Simulation summary

1. zinc-blende CdTe (110), 9.3 Å thick film: HSE06@PBE ionization potential (IP) 5.73 eV [measured: ionisation energy 5.78 eV ((110) face)]
2. ScAlN2 (110) (P4/mmm), 4.3 Å thick film: GGA-PBEsol electron affinity (EA) 2.46 eV
3. La2Pt2BiSb (P-4m2): GGA-PBEsol maximum zone-centre phonon frequency ω_max of the modelled cell 164.7 1/cm, ΔE_mix vs. F-43m LaPtBi and F-43m LaPtSb 0.552 meV/atom
4. W2GeSi3 (Amm2), (010) surface, 9.2 Å film: PET-MAD-S 1.6 (machine-learned potential) γ_surf 2.01 J/m^2
5. Ba3In2O5F2 (I4/mmm), Pb_In center, 1 out of 4: vdW-DF-cx (remark: doubtful) net spin magnetic moment per cell 0.122 μB, largest atomic spin magnetic moment 0.029 μB
6. Ga4AlSb5 (Imm2), (100) surface, 4.4 Å film: r²SCAN average distance from each atom to its closest neighbor 2.607 Å, distance between the top and bottom atomic planes of the slab 2.744 Å, minimum distance between any two atoms 2.602 Å
7. Al2CS (R3m): DFT-LDA D(E) averaged from about 0.2 eV below to about 0.2 eV above EF 0.132 states/eV per atom
8. HfTiNbN3 (010) (Imm2), 4.4 Å thick film: GGA-PBE D(E) averaged from about 0.2 eV below to about 0.2 eV above EF 0.514 states/eV per atom
9. Al2PSb (11-20) (P3m1), 12.3 Å thick film: GGA-PBEsol calculated band gap Eg 0.80 eV
10. NbWS2Se2 (P3m1): DFT-LDA D(E) averaged from about 0.4 eV below to about 0.4 eV above EF 0.388 states/eV per atom
11. SiGe2N4 (Fd-3m): revPBE (remark: doubtful: it includes the strain energy of another functional's geometry) ΔE_mix vs. Fd-3m Ge3N4 and Fd-3m Si3N4 84.43 meV/atom
12. SnWO4 (I4_1md): PET-OMat-S (machine-learned potential) (remark: doubtful: the cell is unstable against strain in DFT) bulk elastic modulus 197 GPa [measured: SnWO4 (Pnna): bulk modulus 73.6 GPa (synchrotron powder XRD in a diamond-anvil cell)]